| formula | symmetry | system | functional | mean atomic volume [Å3/atom] | expt. |
|---|---|---|---|---|---|
| tetragonal ZnLuNO | P4/mmm | - | PET-OMat-S (machine-learned potential) | 12.1 | - |
| hexagonal IrTiGe | P-6m2 | -0.75% [0001] uniaxial strain | HSE06 | 14.7 | - |
| YNi4Al | Cmmm | - | GAM | 14.4 | - |
| cubic AlZnSc2 | Fm-3m | - | GGA-PBEsol | 18.5 | - |
| HfZr3Pd2 | P4mm | at 8 GPa | WC | 18.4 | - |
| trigonal Zn2HgSSe2 | P3m1 | - | Hartree-Fock | 25.8 | - |
| orthorhombic CdBa2O3 | Immm | - | GGA-PBEsol | 17.8 | - |
| NbW4 | I4/m | - | r²SCAN | 16.3 | - |
| monoclinic GaIn2NaI4 | P2/m | -0.75% [001] uniaxial strain | PET-MAD-S 1.6 (machine-learned potential) | 38.1 | - |
| Cd4Se3S | Amm2 | - | MACE-MPA-0 (machine-learned potential) | 30.6 | - |
| TlAlPAs | P3m1 | - | WC | 25.4 | - |
| rhombohedral HfS2 | R-3m | +0.5% [0001] uniaxial strain | HSE06+D3 | 23.3 | - |
| InAlPSb | Pmm2 | at 2 GPa | PET-MAD-S 1.6 (machine-learned potential) | 26.4 | - |
| orthorhombic RhZnScO4 | Imma | under biaxial strain of -0.75% in the (100) plane | MACE-MPA-0 (machine-learned potential) | 11.7 | - |
| orthorhombic CdSiPBi | I2_12_12_1 | - | LDA | 25.5 | - |
| cubic Al2La6O | Fm-3m | - | HISS | 29.5 | - |
| tetragonal TiHfSi | P4/nmm | - | LDA | 16.3 | - |
| trigonal Na2TeF6 | P-31m | - | SevenNet-l3i5+D3(BJ) (machine-learned potential) | 14.8 | - |
| TiGeO4 | P2/c | - | rigid-ion Morse (force field) | 9.9 | - |
| KRbAl2Se4 | Pm | - | PET-OMAD-S (machine-learned potential) | 33.2 | - |
| tetragonal SnRb2Cl4Br2 | I4/mmm | - | r²SCAN | 31.2 | - |
| Ta3Nb5Au2 | Amm2 | - | HISS | 17.7 | - |
| A15 IrV3 | - | +1.5% [001] uniaxial strain | r²SCAN | 13.6 | unstrained IrV3 (Pm-3n): volume = 13.70 Å³/atom (diffraction) |
| Mg2ZrO4 | Pbam | - | r²SCAN-L | 11.4 | - |